[DFT-PBEsol] GaAlCO (P63mc, #186): lowest zone-center optical phonon frequency (negative if imaginary) = 75.45 cm⁻¹
[DFT (r2SCAN)] ordered W0.75Mo0.25O3 (P4/mmm, #123), biaxial ε∥ = +1.2%, (110) plane: theoretical lowest direct bandgap = 0.553 eV
[DFT-PBE] sinoite (disilicon dinitride oxide), uniaxial [010] strain of +2.4%, laterally clamped: lowest zone-center optical phonon frequency (negative if imaginary) = 169.8 cm⁻¹, one-third of the trace of the high-frequency dielectric tensor = 3.364, zero-frequency electronic refractive index (directional average) = 1.834 [experiment: unstrained Si2N2O (Cmc21): refractive index 1.855 (at 589 nm, middle principal value)]
[MACE-MPA-0 (machine-learned potential)] elpasolite Cs2NaYBr6: mean atomic volume = 38.2 Å³/atom [experiment: volume 36.12 Å³/atom (diffraction)]
[DFT-PBEsol] ordered Sc0.25Al0.75N (Pm, #6), using the GaAl3N4 cell parameters: mean nearest-neighbour (NN) spacing = 1.872 angstrom, average Sc-site bond length (4 nearest neighbors) = 2.016 angstrom
[EAM (force field)] Mg2Co (P6222) (remark: doubtful: it relaxed to a cell whose proportions differ from the given one's by over 8%): bulk modulus B = 66 GPa
[DFT-PBEsol] HfSi3C2Ge2 (Amm2): volumetric mass density = 5.556 g/cm^3, mean nearest-neighbour (NN) spacing = 2.047 angstrom, lattice parameter along the a axis = 3.778 angstrom, lattice constant b = 6.142 angstrom, lattice parameter c = 11.13 angstrom, average Hf-site bond length (2 nearest neighbors) = 2.124 angstrom
[mBJ] InGaO3 (P63/mmc): theoretical lowest direct bandgap = 3.668 eV [experiment: InGaO3 (β-Ga2O3 type, C2/m): band gap 3.3 eV (approximate)]
[vdW-DF2] K2ZnF2Cl2 (I4/mmm, #139): mean atomic volume = 25.2 Å³/atom
[DFT (r2SCAN)] ordered Sc0.4In0.4Al0.2N (C2/m, #12), -0.75% uniaxial deformation along [010]: electron band mass = 0.54 mₑ
[TPSS] L12-ordered Cu3Ag: mean atomic volume = 12.9 Å³/atom
[DFT-PBEsol] CrReS4 (P2/m, #10): ΔHf = -0.55 eV/atom
[DFT (LDA)] hcp copper: mean atomic volume = 10.9 Å³/atom [experiment: Cu (Fm-3m): volume 11.81 Å³/atom (diffraction)]
[DFT-PBE] YC2 (P6/mmm), on the lattice of YB2: electronic density of states near the Fermi level (within about 0.2 eV) = 0.451 states/eV per atom
[MACE-MPA-0 (machine-learned potential)] lithium niobate (C2/m, #12), at a pressure of 12 GPa: mean atomic volume = 10.8 Å³/atom [experiment: LiNbO3 (R3c) at ambient pressure: volume 10.62 Å³/atom (293 K, diffraction)]
[WC] ThB6 (Pm-3m): theoretical band gap = 0.00 eV [experiment: band gap 0 eV (CaB6 type, a metal, no gap)]
[DFT-PBE] TiTaGe4 (F222, #22), biaxial ε∥ = +1%, (100) plane: theoretical band gap = 0.00 eV
[DFT-PBEsol] AgIn (Pm-3m, #221), using the AgCd cell parameters: electronic density of states near the Fermi level (within about 0.2 eV) = 0.366 states/eV per atom, avg. Fermi velocity vF = 11.57 10⁵ m/s, second-order elastic constant C11 = 108.3 GPa, second-order elastic constant C12 = 130.3 GPa, second-order elastic constant C44 = 12.71 GPa
[DFT (LDA)] Ti4Cu5Ni (P4/mmm, #123), using the Ti4Co5Ni cell parameters (remark: doubtful): net magnetic moment μ = 0.00 μB per atom
[DFT-PBEsol] PbSi3CGe3 (Pmm2, #25), biaxial ε∥ = +1%, (100) plane: mean atomic volume = 19.7 Å³/atom
[DFT-PBEsol] Mg3SeTe2 (Imm2, #44): theoretical lowest direct bandgap = 2.096 eV
[DFT (LDA)] NaMoS3 (Pm-3m, #221): lattice parameter along the a axis = 4.659 angstrom, volumetric mass density = 3.532 g/cm^3, mean nearest-neighbour (NN) spacing = 2.523 angstrom, d_min(S–first shell) = 2.330 angstrom, maximum first-shell bond length around sulfur = 2.330 angstrom
[DFT-PBE] sodium ferrite (C2/m, #12), biaxial ε∥ = +0.5%, (100) plane: maximum first-shell bond length around sodium = 2.415 angstrom, relative change in the (100) interplanar spacing = -0.345 %
[DFT-PBEsol] nickel disilicide (Fm-3m, #225): lattice parameter along the a axis = 5.389 angstrom, volumetric mass density = 4.874 g/cm^3, mean nearest-neighbour (NN) spacing = 2.334 angstrom, d_min(Ni–first shell) = 2.334 angstrom, maximum first-shell bond length around nickel = 2.334 angstrom [experiment: a = 5.416 Å (cubic), density 4.8 g/cm³ (cubic, calculated from X-ray lattice constants)]